Calculated properties

CeRhAs (Pnma); revTPSS; cell length a: 7.073 angstrom; unit-cell edge length b: 4.343 angstrom; c: 7.423 angstrom; vs lab value: a = 7.535, b = 4.308, c = 7.365 Å (on the paper's own axes)
rock-salt BaSe; vdW-DF3-opt2; formation energy: -2.13 eV/atom; vs lab value: formation enthalpy = -89 kcal/mol (298.15 K)
D03 AlFe3; rev-vdW-DF2; magnetic moment per atom: 1.47 μ_B/atom; vs lab value: saturation moment per atom = 1.3 μB
Ag2Nb(S2)(P2S6) (Pnma); HSEsol; computed energy gap: 2.55 eV
BNaO8Si3 (P-1, no. 2); HSE06+D3; cell length a: 6.782 angstrom; unit-cell edge length b: 7.144 angstrom; c: 7.391 angstrom; lattice angle α: 115.73 deg; β angle: 100.56 deg; interaxial angle gamma: 106.89 deg; vs lab value: a = 7.839, b = 12.373, c = 6.807 Å (triclinic feldspar, B ordered in T1o, single crystal, 300 K, C-1 setting, single-crystal X-ray diffraction, on the paper's own axes)
F4OW (P-1, no. 2); r²SCANh; computed minimum direct band gap: 6.01 eV
ISbSe (Pnma, no. 62); r²SCAN0; computed energy gap: 2.89 eV; vs lab value: optical gap = 1.63 eV (optical absorption)
cubic AsB; PBE+D3; highest phonon frequency as q → 0 including the nonanalytic term: 701 cm-1; LO(Γ) frequency: 701 cm-1; vs lab value: zone-centre LO phonon = 714 cm⁻¹ (zinc blende, Raman scattering)
LiAlSi2O6 (C2/c); r²SCANh; formation energy: -3.06 eV/atom; vs lab value: formation enthalpy = -3055 kJ/mol (α-spodumene)
Hg3Se4Tl2 (C2/c, no. 15); DFT-HSE06; computed energy gap: 2.13 eV; vs lab value: optical gap = 1.57 eV (at an unstated temperature)
layered perovskite Nb2O7Sr2 (Cmc2_1, no. 36); r²SCANh; average volume per atom: 13.8 A^3/atom; vs lab value: volume = 13.58 Å³/atom (diffraction)
Ag2RbS4Sb (P3_221, no. 154), structure relaxed with r2SCAN+rVV10; r²SCAN0; computed minimum direct band gap: 2.76 eV
CsSe3YZn (Cmcm, no. 63), structure relaxed with r2SCAN+rVV10; HSE06 with spin-orbit coupling; computed minimum direct band gap: 3.02 eV; vs lab value: band gap = 2.41 eV ((010) face, optical)
pyrochlore O7Ti2Yb2; DFT-HSE06; cell length a: 10.002 angstrom; vs lab value: a = 10.007 Å (cubic pyrochlore, 100 K, neutron powder diffraction)
rock-salt AgBr (Fm-3m); HSEsol; highest phonon frequency as q → 0 including the nonanalytic term: 130 cm-1; LO(Γ) frequency: 130 cm-1; vs lab value: zone-centre LO phonon = 139 cm⁻¹ (low-temperature value where available)
hexagonal GaN; r²SCAN+rVV10 (remark: the highest of several in any direction); LO(Γ) frequency: 745 cm-1; vs lab value: zone-centre LO phonon = 91.2 meV (wurtzite, 300 K)